Simulation summary

Calculations on a neutral hafnium vacancy (V_{Hf}) (site 1 of 2) in ScHf₄N₅ (R3̄m) (30-atom cell, chemical potentials of the pure elements) with PET-MAD-S 1.6 (machine-learned potential) yield a defect formation enthalpy ΔH_f of 1.7 eV.

With rVV10, we obtain for a sheet of HfZr2Se3Te3 (Cm) (2 layers) a vacuum work function of 5.1 eV.

With AM05, we obtain for V₃AlN (Cmcm) an electronic DOS in a window of about ±0.4 eV centered on the Fermi energy of 0.818 states/eV per atom.

Calculations on Cs₂InCrI₃Cl₃ (Fmm2) with r2SCAN yield an electron effective mass of 0.25 m₀.

With LDA, we obtain for a neutral scandium-on-indium antisite (Sc_{In}) in Sc₃In₂Al (P4/mmm) (24-atom supercell) an electronic DOS in a window of about ±0.4 eV centered on the Fermi energy of 0.854 states/eV per atom.

As measured, Be4B (P4/nmm) has a = 3.38, c = 7.06 Å (295 K). Calculations on Be₄B (tetraberyllium boride) (P4/nmm) with r2SCAN yield a unit-cell edge length a of 3.344 angstrom and a unit cell dimension c of 7.024 angstrom.

With r2SCAN, we obtain for the (110) face of FeZn₂ (I4/mmm) (7.3 Å thick film) a vacuum work function of 4.3 eV.

With r2SCAN+rVV10, we obtain for the (100) face of Co₄Ni₅ (I4/mmm) (3.7 Å thick film) a magnetic moment of 1.3 μB per atom.

Calculations on chlorine replacing selenium (Cl_{Se}) (3-fold site) in Sb₆Se₄Te₅ (C2/m) (1 in every 12 substituted) with rVV10 yield a substitution energy E_sub of -0.6 eV.

With HISS, we obtain for the (001) face of wolframite-type magnesium molybdate (P2/c) (9.8 Å thick film) an ionization potential (IP) of 9.7 eV.

Calculations on molybdenum replacing niobium (Mo_{Nb}) (site 2 of 2) in NbIr (Pmma) (1 in every 12 substituted) with MACE-MPA-0 (machine-learned potential) yield a substitution energy E_sub of 0.5 eV.

Calculations on Sr₂ZnNBi (P2₁/m) with PBEsol yield a lowest ω_opt(Γ) (< 0 if imaginary) of 46.63 1/cm.

Calculations on the (100) face of Fe₂Ni₅ (C2/m) (10.0 Å thick film) with PBEsol yield a vacuum work function of 4.9 eV.

Calculations on a neutral cadmium vacancy (V_{Cd}) (site 2 of 5) in Cd₅ZnS₃Se₃ (P3m1) (36-atom cell, chemical potentials of the pure elements) with r2SCAN yield a defect formation enthalpy ΔH_f of 3.7 eV.

With HSE06, we obtain for the (100) surface of Ba3Ge4 (Immm) (8.5 Å film) an electronic DOS in a window of about ±0.2 eV centered on the Fermi energy of 0.231 states/eV per atom.

With BEEF-vdW, we obtain for the (100) face of Zr₈Au (I4/mmm) (9.6 Å thick film) (remark: doubtful: it includes the strain energy of another functional's geometry) a γ_surf of 1.9 J/m².

With PBEsol, we obtain for Co₃Cu (P4/mmm) a B_0 of 215 GPa.

With r2SCAN+SOC, we obtain for Sc₂Te₃ (scandium(III) telluride) (Immm) (remark: doubtful: it includes the strain energy of another functional's geometry) a ΔH_f of -1.4 eV per atom.

Calculations on magnesium replacing aluminum (Mg_{Al}) (next to 8 Al and 4 Rh) in Rh₂Al₅ (P6₃/mmc) (1 in every 20 substituted) with HSEsol yield an electronic DOS in a window of about ±0.4 eV centered on the Fermi energy of 0.183 states/eV per atom.

Calculations on a sheet of ordered WSe₁.₅Te₀.₅ (P2/m) (1L) with r2SCAN+D3(BJ) yield a ΔH_f of -0.4 eV per atom.

With PBEsol, we obtain for gold replacing copper (Au_{Cu}) (site 4 of 4) in CoCu (R3m) (dopant: Au, 6.25%) a unit-cell edge length a of 2.484 angstrom, a unit cell dimension c of 49.75 angstrom, an average of the 12 shortest interatomic distances from the doping site of 2.553 angstrom and a ΔV_atom/V_atom of 2.014 %.

With optPBE-vdW, we obtain for the (110) face of VPt₄Pd₂ (C2/m) (10.5 Å thick film) (remark: doubtful: it includes the strain energy of another functional's geometry) a γ_surf of 1.9 J/m².

With r2SCAN, we obtain for a neutral arsenic vacancy (V_{As}) in Sr₅BiAs₂ (I4/mcm) (32-atom supercell) an average displacement of first-nearest-neighbor atoms away from the defect site of 0.078 angstrom and a maximum host-atom displacement of 0.113 angstrom.

With PBEsol, we obtain for Tl₂PbZrSe₄ (C2/c) a calculated widest band gap in the vicinity of the Fermi level of 0.439 eV and a calculated E_gap (HOMO-LUMO) of 0.439 eV.